compound, space group, functional, volume [Å³ per atom], expt.
LuPd3, Pm-3m, r2SCAN0, 16.5, volume = 16.35 Å³/atom (diffraction)
CaAlSiN3, Cc, PBE+D3, 11.7, -
As1 Rb3 S11 Ta2, "Cc, monoclinic", PBE0, 28.1, "volume = 25.67 Å³/atom (100 K, diffraction)"
scheelite SrWO4, I41/a, revPBE, 15.8, -
orthorhombic YF3, "Pnma, orthorhombic", HSE06+D3, 11.8, volume = 11.95 Å³/atom (diffraction)
rock-salt CoO, "Fm-3m, cubic", BEEF-vdW, 9.8, volume = 9.65 Å³/atom (diffraction)
witherite (BaCO3), Pnma, BEEF-vdW, 16.1, volume = 15.22 Å³/atom (diffraction)
α-ThSi2-type LaSi2, I41/amd, MS2, 21.3, -